Calculated properties

| Crystal | Space group | System | Theory | Remark | Result | observed |
|---|---|---|---|---|---|---|
| AlPS4 | I-4, #82 | (100)-oriented surface, t_film = 5.5 Å | PBEsol | - | avg. NN distance rNN 2.086 Å; height difference between the highest and lowest nuclei in the film 5.774 Å; shortest interatomic distance 2.053 Å | - |
| SrSiN2 | P2_1/c, #14 | (010)-oriented surface, t_film = 3.6 Å | PBEsol | - | E_vac − E_VBM 3.26 eV | - |
| NbTaTiC3 | P3m1, #156 | point defect Mo_Ta, 1-in-4 replacement | LDA | - | lattice parameter a 3.088 Å; c-axis length 7.538 Å; average nearest-neighbor distance at the 6-coordinate dopant site 2.182 Å; relative change in mean atomic volume -0.686 % | - |
| siderite (FeCO3) | R-3c | N substituting for O, 16.7% N | PBE | - | total spin magnetic moment of the cell 8.784 μB; max. atomic spin moment ms 3.766 μB | - |
| GaLaTe3 | P3m1, #156 | - | LDA | doubtful | direction-averaged hole mass mh (harmonic mean) 0.505 mₑ | - |
| Ga3In3PAs5 | P3m1, #156 | neutral point defect V_In (site 3 of 3), calculated in a cell of 36 atoms | PBE | - | average nearest-neighbor outward relaxation at the defect site -0.395 Å; max. displacement of host atoms 0.450 Å | - |
| WZnO4 | P2/c, #13 | - | PET-OMAD-S (machine-learned potential) | - | cell volume per atom 10.9 Å³/atom | volume = 11.03 Å³/atom (diffraction) |
| TiHfGe2Te8 | Cm, #8 | neutral point defect V_Ge (next to 3 Te and 1 Ti), calculated in a cell of 36 atoms | vdW-DF-C09 | - | computed gap between the highest occupied and lowest unoccupied levels 0.000 eV | - |
| TiGeSi | Fdd2 | (010) surface, 10.8 Å film | PBE | - | density of states within about 0.2 eV of the Fermi energy 0.644 states/eV per atom | - |
| ordered Sn0.5Ge0.5Te | Cm, #8 | - | PBE | doubtful: it includes the strain energy of another functional's geometry | heat of formation -0.17 eV atom⁻¹ | - |
| Pb4SSe2Te | Pmmm, #47 | - | PBEsol | - | lattice parameter a 4.323 Å; length of lattice vector b 6.179 Å; c-axis length 8.671 Å; crystal density 8.218 g/cm3; avg. NN distance rNN 3.017 Å; average distance from Pb to its 6 nearest neighbors 3.072 Å | - |
| vacancy-ordered double perovskite PtRb2Cl6 | - | neutral point defect V_Rb, 36-site supercell, all Δμ = 0 relative to the elemental phases | PBE | - | energy of formation 5.29 eV | - |